{"compound": "Rh₂Cu", "space_group": "Pmmn, #59", "method": "DFT (PBEsol)", "net moment [μB/atom]": 0.00}
{"compound": "Hg₂SeS₃O₁₄", "space_group": "Pc, #7", "method": "HSE06+D3", "energy of formation [eV/atom]": -0.96}
{"compound": "SiC (polytype 4H, dopant Al, dopant concentration 10^20/cm³, growth temp. 2100 °C, anion share 1)", "method": "VASP (PBEsol with hybrid band edges)", "log10 of the holes per cm³": 17.60, "acceptor level [eV]": 0.354, "log10 of the solubility per cm³": 20.24, "supersaturation [eV]": -0.183}
{"compound": "LiInO₂", "space_group": "R3̄m, #166", "expt.": "LiInO2 (I41/amd): optical gap = 4.0 eV (from a Tauc plot, at an unstated temperature, by diffuse reflectance, on a powder)", "method": "PBE0", "band gap by PBE0 [eV]": 4.70}
{"compound": "ThOI₂", "space_group": "R3m, #160", "method": "optB86b-vdW", "exfoliation energy [meV/Å²]": 18.2}
{"compound": "schafarzikite-type ZnSb₂O₄", "method": "hybrid DFT (HSE06)", "computed least direct gap [eV]": 3.65}
{"compound": "Na₂PbCl₆", "space_group": "P2₁/c, #14", "method": "r²SCAN+rVV10", "net moment [μB/atom]": 0.00}
{"compound": "Pt₃Ag/Ru(0001) under +2% strain at 120 °C", "method": "Our DFT code (PBE)", "lowest exchange energy with the second layer [eV]": 1.17, "M-CO stretch of atop CO [cm⁻¹]": 471, "C-O stretch of atop CO [cm⁻¹]": 2053}
{"compound": "slab model 270073 of GaN(101̄0) with 4 more Mg and 3 fewer Ga than the pristine surface", "method": "Our DFT code (PBEsol)", "energy from the start [eV]": 0.26}
{"compound": "KCaBi2O6", "space_group": "Pmc21", "method": "DFT (r2SCAN)", "energy of formation [eV/atom]": -1.64}
{"compound": "CN/CF₃-functionalized Si(111) surface (coverages of ⅔ and ⅓, respectively) at a strain of −3%", "method": "hybrid DFT (HSE06)", "ionisation potential [eV]": 8.49, "electron affinity [eV]": 7.74}
{"compound": "La2PdAu", "space_group": "Amm2", "method": "DFT (r2SCAN)", "volume [Å³/atom]": 26.8}